{"formula": "HgBi₂", "sg": "Fmmm", "xc": "PBE", "formation energy [eV/atom]": 0.07}
{"formula": "Cs2TaNbO6", "sg": "Pmm2", "xc": "PBEsol", "remark": "doubtful: it includes the strain energy of another functional's geometry", "formation energy [eV/atom]": -2.56}
{"formula": "PtGe", "sg": "P213", "experimental value": "PtGe (Pnma): formation enthalpy -91 kJ/mol (by direct synthesis calorimetry)", "xc": "SCAN", "remark": "doubtful: it includes the strain energy of another functional's geometry", "formation energy [eV/atom]": -0.38}
{"formula": "Al4PAs2Sb", "sg": "Cm", "xc": "PBE", "remark": "doubtful: it includes the strain energy of another functional's geometry", "formation energy [eV/atom]": -0.40}
{"formula": "InGaSe₂", "sg": "P-6m2", "xc": "PBE+D3", "formation energy [eV/atom]": -0.57}
{"formula": "Ba₂AlNbO₆ (barium aluminum niobate)", "sg": "Fm-3m", "xc": "PBEsol", "formation energy [eV/atom]": -3.11}
{"formula": "CrTaNb₄N₆", "sg": "P3m1", "xc": "LDA", "remark": "doubtful: it includes the strain energy of another functional's geometry", "formation energy [eV/atom]": -1.38}
{"formula": "SnGe₂", "sg": "I4/mmm", "xc": "LDA", "formation energy [eV/atom]": 0.28}
{"formula": "PtCoNi₂Si₄", "sg": "Pm", "xc": "PET-OMat-S (machine-learned potential)", "formation energy [eV/atom]": -0.54}
{"formula": "ZrTi₃S₈", "sg": "C222", "xc": "SevenNet-l3i5 (machine-learned potential)", "formation energy [eV/atom]": -1.21}
{"formula": "Ge2CTe6", "sg": "C222", "xc": "PBE", "formation energy [eV/atom]": 0.51}
{"formula": "SbAl₂NP₂", "sg": "I-4m2", "xc": "r2SCAN", "remark": "doubtful: it includes the strain energy of another functional's geometry", "formation energy [eV/atom]": -0.29}